* monoclinic TaAs2 [C2/m]: PBEsol (remark: without LO-TO splitting) top zone-centre optical mode 279 1/cm [observed: highest zone-centre phonon = 286 cm⁻¹ (by Raman scattering, on a single crystal)]
* fluorite-type AuIn2, +2% uniaxial strain along [110], other dimensions held: PBEsol average nearest-neighbor distance ⟨d_NN⟩ 2.837 Å, min. In–1NN distance 2.837 Å, longest In–X distance (X = first-shell neighbor) 2.859 Å